DFT results

ScGa2AlN4 (I-4) (lattice parameters set to ScIn2AlN4 values) was studied in M06-HF, where its calculated smallest direct gap equals 9.261 eV.
Within r²SCAN+SOC, HfPbO4 (P-421m) (lattice parameters set to HfSnO4 values) is found to have a calculated smallest direct gap of 2.198 eV.
Within HSE06 hybrid DFT, SrSn2Te3 (P-3m1) is found to have a calculated smallest direct gap of 1.069 eV.
Within HSE06 hybrid DFT, CuGaSTe (I212121) (lattice parameters set to CuAlSTe values) is found to have a calculated smallest direct gap of 1.374 eV.
Within HSE06 hybrid DFT, Ca4OS3 (Pmn21) (under +2.4% shear between [100] and [010]) is found to have a calculated smallest direct gap of 3.896 eV, an E_strained − E_unstrained of 0.199 meV atom⁻¹ and a shear stress of 0.104 GPa.
Within DD-r²SCANH, RbH2I (Pmmn) is found to have a calculated smallest direct gap of 7.377 eV.
Within B3PW91, BaLa2TiO6 (C2/m) is found to have a calculated smallest direct gap of 4.924 eV.
Within HSE06 hybrid DFT, LiLa2TaO6 (P21/c) is found to have a calculated smallest direct gap of 5.631 eV.
Pb3ZnS4 (P4/mmm) was studied in HISS, where its calculated smallest direct gap equals 0.907 eV, its direction-averaged hole mass m_h (harmonic mean) equals 0.161 m_e, its modulus of rigidity (Hill average) equals 25.91 GPa, its E_Hill equals 66.46 GPa, its stiffness matrix element C11 equals 96.16 GPa and its stiffness matrix element C12 equals 49.40 GPa.
Ba3Al4O9 (R-3m) was studied in evGW0@r²SCAN, where its calculated smallest direct gap equals 6.084 eV.
Within HSE06 hybrid DFT, BaScO2F (P4/mmm) is found to have a calculated smallest direct gap of 5.250 eV.
Within DD-r²SCANH, GeTiO4 (Cc) (lattice parameters set to GeSiO4 values) is found to have a calculated smallest direct gap of 8.084 eV.
Ga2SeI4 (I4/mmm) was studied in HSE06 hybrid DFT, where its calculated smallest direct gap equals 2.052 eV.
MgZn2O3 (Imm2) was studied in HSE06 hybrid DFT, where its calculated smallest direct gap equals 3.052 eV. As measured, MgZn2O3 (alloy, P63mc) has a band gap of 3.99 eV (film, optical transmission).
Al3B2P3As2 (R3m) (+1.5% (0001) biaxial strain) was studied in HSE06 hybrid DFT, where its calculated smallest direct gap equals 1.275 eV, its E_strained − E_unstrained equals 5.084 meV atom⁻¹ and its average in-plane stress (tensile positive) equals 2.995 GPa.
Within DFT (PBEsol), LaAsO4 (lanthanum orthoarsenate) (I41/a) (at a pressure of 1.5 GPa) is found to have a calculated smallest direct gap of 4.162 eV.